Simulation summary

Formula; Space group; System; Method; Calculated band gap [eV]; expt.
Li₄Cl₃Br; Cmmm; under uniaxial strain of -3% in the [100] direction, other dimensions fixed; HSE06@PBE; 6.80; -
Sc₂GaN₃; P3̄m1; in the Sc₂AlN₃ lattice; GW (G0W0 from PBEsol); 1.84; -
AuAsSn2O6; Pmm2; -; PBE0@PBE; 2.00; -
Sn₂SSe; Pmm2; -1% uniaxial strain parallel to [010]; PBEsol; 0.00; -
Sc3InN4; R-3m; -; PBEsol; 0.36; -
Zr₂S₃Se; P3m1; -; PBE+D3(BJ); 0.47; -
BeSc₂P₂S; P6̄m2; -; r2SCAN; 0.74; -
SnCSi₂O₈; P3m1; external pressure of 4.5 GPa; PBEsol; 3.00; -
elemental iron; I4/mmm; [110]–[001] shear strain: +3.38%; PBEsol; 0.00; unstrained Fe (Im-3m): band gap = 0 eV (a metal, no gap)
lanthanum lutetium oxide; R3̄c; external pressure of 16 GPa; revPBE+D3(BJ); 3.85; LaLuO3 (perovskite, Pnma) at ambient pressure: optical gap = 5.6 eV
t-tellurium; -; +0.5% isotropic strain within the (0001) plane; r2SCAN; 0.56; unstrained Te (trigonal, P3121): band gap = 0.32 eV (quoted from earlier literature)
alpha-stannous oxide; -; -1.2% isotropic strain within the (001) plane; PBEsol+D3(BJ); 0.00; unstrained SnO (P4/nmm): band gap = 0.7 eV